## AlGa5As5Sb (Cm), neutral interstitial Li (Li_i), supercell of 36 atoms
DFT-HSE06 results
calculated widest gap near the Fermi level: 1.228 eV
calculated gap between filled and empty levels: 0.000 eV

## Mo2ULi2O10 (P-1), neutral missing O atom (VO) (site 2 of 5), supercell of 30 atoms
DFT-HSE06 results
calculated widest gap near the Fermi level: 2.642 eV
calculated gap between filled and empty levels: 1.931 eV

## Zn5SeTe4 (Cm)
DFT-PBEsol results
calculated widest gap near the Fermi level: 1.090 eV
calculated gap between filled and empty levels: 1.090 eV

## Al4Ga3N7 (R3m), N-site P (PN) (site 7 of 7), with 3.57% phosphorus
GW (G₀W₀@r2SCAN) results
calculated widest gap near the Fermi level: 2.734 eV
calculated gap between filled and empty levels: 2.734 eV

## PtSn4S2Se8 (P3m1), neutral Sn-on-S antisite (SnS) (next to 3 Pt), supercell of 45 atoms
SCAN0 results
remark: doubtful
calculated widest gap near the Fermi level: 0.569 eV
calculated gap between filled and empty levels: 0.569 eV

## Ga3N2P (R3)
DFT-HSE06 results
calculated widest gap near the Fermi level: 1.148 eV
calculated gap between filled and empty levels: 1.148 eV

## MgTe (R3m)
RS-DDH results
calculated widest gap near the Fermi level: 3.636 eV
calculated gap between filled and empty levels: 3.636 eV
expt.: MgTe (phase not stated): band gap = 3.49 eV

## InBi3O6 (R-3), In-site Zn (ZnIn) (site 2 of 2), site fraction 1/4
HISS results
calculated widest gap near the Fermi level: 3.417 eV
calculated gap between filled and empty levels: 0.000 eV
net spin moment of the cell: 1 μB
largest spin moment on one atom: 0.094 μB

## RuTiO3 (R-3), neutral Ti-on-Ru antisite (TiRu), supercell of 40 atoms
DFT-PBEsol results
calculated widest gap near the Fermi level: 0.401 eV
calculated gap between filled and empty levels: 0.000 eV

## Ba2BiTaO6 (R-3), Pb substituting for Bi, 1 in 4
B3PW91 results
remark: doubtful: a missing or small moment may come from starting with too little spin, or none
calculated widest gap near the Fermi level: 1.942 eV
calculated gap between filled and empty levels: 0.000 eV
net spin moment of the cell: 0.000 μB
largest spin moment on one atom: 0.000 μB
expt.: Ba2BiTaO6 (R-3): band gap = 3.2 eV (film, 40 nm, optical absorption)

## MgAg2SiTe4 (I-42m)
RS-DDH results
calculated widest gap near the Fermi level: 1.301 eV
calculated gap between filled and empty levels: 1.301 eV

## SnSi3O8 (C2), neutral Si vacancy (site 1 of 2), 24-atom cell
HSE06@PBE results
remark: doubtful
calculated widest gap near the Fermi level: 2.160 eV

## Pb6Se5Te (Pmmm), Se-site Br (BrSe) (site 2 of 3), site fraction 1/20
DFT-r2SCAN results
calculated widest gap near the Fermi level: 0.533 eV
calculated gap between filled and empty levels: 0.000 eV

## InCd3ScO6 (R3m), Cd-site Na (NaCd) (site 2 of 3), site fraction 1/12
DFT-PBEsol results
remark: doubtful: the moment doesn't fit the electron count, so bands are partly filled on this k-mesh
calculated widest gap near the Fermi level: 0.628 eV
calculated gap between filled and empty levels: 0.000 eV

## Hg3Cd3S5Se (P1), neutral S self-interstitial (S_i), supercell of 36 atoms
DFT-PBEsol results
calculated widest gap near the Fermi level: 0.313 eV
calculated gap between filled and empty levels: 0.313 eV

## Cd8Se7Te (Pm)
HISS results
calculated widest gap near the Fermi level: 1.821 eV
calculated gap between filled and empty levels: 1.821 eV

## CuPN2 (I-42d), Cu-site Pt (PtCu), site fraction 1/8
DFT-PBEsol results
calculated widest gap near the Fermi level: 1.015 eV
calculated gap between filled and empty levels: 0.054 eV

## AsS2 (P2_1), S-site Ru (RuS) (site 8 of 8), site fraction 1/16
M06-2X results
remark: doubtful
calculated widest gap near the Fermi level: 2.874 eV
calculated gap between filled and empty levels: 2.874 eV

## BaGeAs2O8 (C2/m), neutral O vacancy (site 3 of 3), 36-atom cell
DD-r2SCANH results
calculated widest gap near the Fermi level: 5.619 eV
calculated gap between filled and empty levels: 5.619 eV

## HgMg3S4 (Cmmm), neutral missing Hg atom (VHg), supercell of 32 atoms
DFT-HSE06 results
remark: doubtful: the moment doesn't fit the electron count, so bands are partly filled on this k-mesh
calculated widest gap near the Fermi level: 1.462 eV
calculated gap between filled and empty levels: 0.000 eV
net spin moment of the cell: 0.751 μB
largest spin moment on one atom: 0.092 μB

## BaCo2F6 (P-31m), Fe substituting for Co, 1 in 6
AM05 results
remark: doubtful
calculated widest gap near the Fermi level: 0.959 eV

## chalcopyrite cadmium tin diarsenide (I-42d)
HISS results
calculated widest gap near the Fermi level: 0.546 eV
calculated gap between filled and empty levels: 0.546 eV
expt.: band gap = 0.26 eV (chalcopyrite)

## Ga6InN7 (R3), neutral N self-interstitial (N_i), supercell of 28 atoms
DFT-r2SCAN results
calculated widest gap near the Fermi level: 0.834 eV
calculated gap between filled and empty levels: 0.335 eV

## Cd2RbCsSb2 (P-3m1), Sb-site Bi (BiSb), site fraction 1/8
GW (G₀W₀@r2SCAN) results
calculated widest gap near the Fermi level: 0.502 eV
calculated gap between filled and empty levels: 0.502 eV

## YVO4 (I41/amd)
DSH results
calculated widest gap near the Fermi level: 6.172 eV
calculated gap between filled and empty levels: 6.172 eV
expt.: band gap = 3.8 eV

## Ti2Al2BaO8 (P-3), neutral missing O atom (VO) (3-fold site), supercell of 26 atoms
DD-RSH-CAM results
calculated widest gap near the Fermi level: 4.893 eV
calculated gap between filled and empty levels: 4.893 eV

## Zn2Be2STe3 (P-4m2)
DFT-HSE06 results
calculated widest gap near the Fermi level: 2.207 eV
calculated gap between filled and empty levels: 2.207 eV

## 4M-yttrium selenide fluoride, Se-site P (PSe) (site 1 of 4), with 6.25% phosphorus
DFT-HSE06 results
calculated widest gap near the Fermi level: 1.387 eV
calculated gap between filled and empty levels: 1.163 eV
net spin moment of the cell: 1 μB
largest spin moment on one atom: 0.564 μB

## Hg6SeTe5 (P2), Hg-site In (InHg) (site 3 of 4), site fraction 1/12
DFT-HSE06 results
calculated widest gap near the Fermi level: 0.267 eV
calculated gap between filled and empty levels: 0.000 eV

## MoCaBa2O6 (C2/m)
DFT-HSE06 results
calculated widest gap near the Fermi level: 3.580 eV
calculated gap between filled and empty levels: 3.580 eV

## orthorhombic barium silicide, Si-site Tl (TlSi) (site 3 of 3), site fraction 1/16
DFT-HSE06 results
calculated widest gap near the Fermi level: 0.345 eV
calculated gap between filled and empty levels: 0.345 eV
net spin moment of the cell: 1 μB
largest spin moment on one atom: 0.118 μB
expt.: undoped BaSi2 (Pnma): band gap = 1.24 eV (diffuse reflectance)

## SnNiCu2O4 (P2/m)
r2SCANh results
calculated widest gap near the Fermi level: 1.672 eV
calculated gap between filled and empty levels: 1.672 eV
largest spin moment on one atom: 1.718 μB